Calculated properties

| formula | symmetry | case | theory | remark | top zone-centre optical mode [cm^-1] | experiment |
|---|---|---|---|---|---|---|
| SnCdPb₂Te₄ | R3m, No. 160 | +2% uniaxial strain along [0001], other dimensions held | r²SCAN | without LO-TO splitting | 129 | - |
| BiIrSr₂O₆ | P1̄, No. 2 | on the lattice of Ba2IrBiO6 | SevenNet-l3i5 (machine-learned potential) | without LO-TO splitting | 594 | - |
| Ba3GaO | Pm-3m | - | HSE | without LO-TO splitting | 161 | - |
| Sn₃Si₅ | R3m, No. 160 | - | MACE-MPA-0 (machine-learned potential) | without LO-TO splitting | 401 | - |
| Zn₄CaS₄Se | R3m, No. 160 | - | r²SCAN | without LO-TO splitting | 376 | - |
| zinc-blende CdS | F-43m | +2.4% uniaxial strain along [111], other dimensions held | LDA | without LO-TO splitting | 235 | CdS (F-43m): highest zone-centre phonon = 246 cm⁻¹ (film, 4.1 nm, 100 K, in situ resonant Raman) |
| CuIrSnS4 | Imma | - | PET-OMat-S (machine-learned potential) | without LO-TO splitting | 368 | - |
| CdMg₃S₄ | P4̄m2, No. 115 | - | PBEsol+SOC | without LO-TO splitting | 389 | - |
| CrLi₂OCl₅ | Cm, No. 8 | - | r²SCAN | without LO-TO splitting | 1079 | - |
| Au₃PS₄ | P4̄3m, No. 215 | - | PET-OMAD-S (machine-learned potential) | without LO-TO splitting | 425 | - |
| AlCdSbSe | R3m, No. 160 | -1% biaxial strain in the (0001) plane | HSE | without LO-TO splitting | 346 | - |
| ZnHg₄Se₂Te₃ | R3m, No. 160 | -3% biaxial strain in the (11-20) plane | GGA-PBEsol | doubtful: differences from other cells or methods may come from unequal k-meshes, smearings or other settings; without LO-TO splitting | 185 | - |
| Sn₂FeLiO₆ | R3, No. 146 | - | HSE | not the ground state; without LO-TO splitting | 685 | - |
| TaLaCaSrO₆ | Cm, No. 8 | - | SevenNet-0 (machine-learned potential) | without LO-TO splitting | 736 | - |
| Rb₂TeO₄ (rubidium tellurate) | I4/mmm, No. 139 | - | MACE-MPA-0 (machine-learned potential) | without LO-TO splitting | 659 | - |
| Ir₂RuNb | P4/mmm, No. 123 | - | GGA-PBEsol | without LO-TO splitting | 189 | - |
| In₃BN₃P | P3m1, No. 156 | +1% biaxial strain in the (11-20) plane | N12 | doubtful: the smearing may have much effect on the result; without LO-TO splitting | 920 | - |
| PtSn₂S₄Se₂ | C2/m, No. 12 | +0.5% biaxial strain in the (100) plane | PET-OMat-S+D3(BJ) (machine-learned potential) | without LO-TO splitting | 324 | - |
| CaBaH₂O₂At₂ | Cm, No. 8 | - | HSE | without LO-TO splitting | 3817 | - |
| Bi₂STeCl₂ | P3m1, No. 156 | +2% uniaxial strain along [0001], other dimensions held | rVV10 | without LO-TO splitting | 235 | - |
| ZnCd₃O₄ | P4̄3m, No. 215 | +1% biaxial strain in the (110) plane, other dimensions held | GGA-PBEsol | without LO-TO splitting | 477 | - |
| Na2AuCuSe2 | C2/m | - | r²SCAN | without LO-TO splitting | 323 | - |
| AlIn₄As₅ | R3m, No. 160 | - | GGA-PBEsol | without LO-TO splitting | 349 | - |
| HgSnSbBi | R3m, No. 160 | - | PET-OMat-S (machine-learned potential) | without LO-TO splitting | 151 | - |
| AlS (aluminum monosulfide) | P6₃/mmc, No. 194 | at 3 GPa | r²SCAN+D3(BJ) | without LO-TO splitting | 523 | - |
| Na₃TeO₃F₃ | R3, No. 146 | - | r²SCAN | without LO-TO splitting | 789 | - |
| Cs2NaScH6 | Fm-3m | - | PET-MAD-S 1.6+D3(BJ) (machine-learned potential) | without LO-TO splitting | 1335 | - |
| GaTi₂Sb₃ | P4̄m2, No. 115 | on the lattice of Zr2GaSb3 | GGA-PBEsol | without LO-TO splitting | 204 | - |
| RuCoNbSi₂ | I4̄m2, No. 119 | on the lattice of NbCoNiSi2 | GGA-PBEsol | without LO-TO splitting | 604 | - |
| Cd₂CaSb₂ | P3̄m1, No. 164 | - | GGA-PBEsol | without LO-TO splitting | 165 | - |
| NiCu3In2 | P-3m1 | +2.4% biaxial strain in the (10-10) plane | MACE-MPA-0 (machine-learned potential) | without LO-TO splitting | 182 | - |
| Heusler InPd₂Mn | - | at 5 GPa | GGA-PBEsol | without LO-TO splitting | 202 | - |